Simulation summary

hexagonal TaWN2 [No. 187], phosphorus-on-nitrogen substitution, 1 out of 18 | r²SCAN | lattice parameter along the a axis 2.932 Å | unit-cell parameter c 5.808 Å | average nearest-neighbor distance at the 6-coordinate dopant site 2.353 Å | relative change in volume per atom 2.767 %
orthorhombic PtPdSi2 [No. 26] | GGA-PBE | enthalpy of formation -0.6 eV atom⁻¹
YPtGe [F-43m] | r²SCAN | lattice parameter along the a axis 6.416 Å | ρ_calc 8.967 g/cc | average nearest-neighbor distance 2.778 Å | average distance between Ge and its 4 nearest neighbours 2.778 Å
orthorhombic Sb2Se3 [No. 62], atomically thin sheet, 3-layer slab | PBE+D3(BJ) | VBM depth below vacuum 5.0 eV; vs observed: Sb2Se3 (orthorhombic, Pbnm setting, Pnma): ionisation energy = 5.13 eV ((100) face, XPS valence band edge and secondary electron cut-off)